Computed values

tetragonal Mo2RuNi (space group I4/mmm, No. 139) was studied in PET-OMat-S (machine-learned potential), where its compression modulus equals 254 GPa.
Within SevenNet-l3i5 (machine-learned potential), orthorhombic TaMoGe2Si2 (space group Amm2, No. 38) is found to have a compression modulus of 173 GPa.
trigonal RbKPtC2 (space group P3m1, No. 156) was studied in DFT-PBEsol, where its compression modulus equals 42 GPa.
Within DFT (r2SCAN), tetragonal Hf4PbSiAs6 (space group I-42m, No. 121) is found to have a compression modulus of 114 GPa.
tetragonal YAgS2 (space group P-421m, No. 113) was studied in PET-MAD-S 1.6 (machine-learned potential), where its compression modulus equals 70 GPa.
hexagonal Ti4CuAl5 (space group P-6m2, No. 187) was studied in DFT-PBEsol, where its compression modulus equals 114 GPa.
Within DFT-PBEsol, tetragonal ScHfS (space group P4/nmm, No. 129) is found to have a compression modulus of 100 GPa.
orthorhombic Sc3Ti2GaCo6 (space group Immm, No. 71) was studied in PET-OMat-S (machine-learned potential), where its compression modulus equals 138 GPa.
rock-salt MgSe (space group Fm-3m) was studied in PET-OMAD-S (machine-learned potential), where its compression modulus equals 63 GPa. In the lab, it shows a bulk modulus of 62.8 GPa (powder, energy-dispersive X-ray diffraction under pressure).
rhombohedral Ba2PdCuAl6 (space group R-3m, No. 166) was studied in PET-OMat-S (machine-learned potential), where its compression modulus equals 61 GPa.
Within DFT-PBEsol, tetragonal MnFe2Al3 (space group P4/mmm, No. 123) is found to have a compression modulus of 175 GPa.
Within DFT-PBEsol, trigonal InGa3PSb3 (space group P3m1, No. 156) is found to have a compression modulus of 53 GPa.
hexagonal AgCu2Al (space group P-6m2, No. 187) was studied in DFT-PBEsol, where its compression modulus equals 131 GPa.
rhombohedral SrNiAuCd (space group R3m, No. 160) was studied in MACE-MPA-0 (machine-learned potential), where its compression modulus equals 47 GPa.
Pt10GaSn (space group P-1) was studied in PET-OMat-S (machine-learned potential), where its compression modulus equals 215 GPa.
Within PET-OMAD-S (machine-learned potential), orthorhombic Al2In3N5 (space group Imm2, No. 44) is found to have a compression modulus of 155 GPa.
Within DFT-PBEsol, trigonal HfTi2SiC4 (space group P3m1, No. 156) is found to have a compression modulus of 172 GPa.
Within DFT-PBEsol, In3BNP3 (space group Cm) is found to have a compression modulus of 79 GPa.
Within DFT-PBEsol, orthorhombic Ru2CuAl3 (space group Amm2, No. 38) is found to have a compression modulus of 177 GPa.
Within DFT-PBEsol, orthorhombic Sc3InYN5 (space group Imm2, No. 44) is found to have a compression modulus of 194 GPa.
Within DFT-PBEsol, monoclinic magnesium pyrovanadate (space group C2/m, No. 12) is found to have a compression modulus of 111 GPa.
Within EAM (force field), TaWMo2 (space group C2/m) is found to have a compression modulus of 263 GPa.
CsRbLi2Hg2Te4 (space group Cmm2) was studied in DFT-PBEsol, where its compression modulus equals 16 GPa.
tetragonal BaCu2B2 (space group I4/mmm, No. 139) was studied in MACE-MPA-0 (machine-learned potential), where its compression modulus equals 68 GPa.
Within DFT-PBEsol, hexagonal MgTi4InN2 (space group P-6m2, No. 187) is found to have a compression modulus of 127 GPa.
Within MACE-MPA-0 (machine-learned potential), NbMoSi4C6 (space group Pmm2) (remark: doubtful: the cell is unstable against strain in DFT) is found to have a compression modulus of 194 GPa.
triclinic Ba2CaB2Se4S2 (space group P-1, No. 2) was studied in DFT-PBEsol, where its compression modulus equals 39 GPa.
Within hybrid DFT (HSE06), hexagonal Ba2Ag2AsP (space group P-6m2, No. 187) is found to have a compression modulus of 51 GPa.
orthorhombic ScSbGa2O6 (space group Pcc2, No. 27) was studied in MACE-MPA-0+D3(BJ) (machine-learned potential), where its compression modulus equals 97 GPa.
Within MACE-MPA-0 (machine-learned potential), WPtAu (space group P4/nmm) is found to have a compression modulus of 199 GPa.
Within DFT-PBEsol, monoclinic NaTlFe2Se4 (space group C2, No. 5) is found to have a compression modulus of 27 GPa.
Within LDA+U, cubic Sr3InO (space group Pm-3m, No. 221) is found to have a compression modulus of 47 GPa.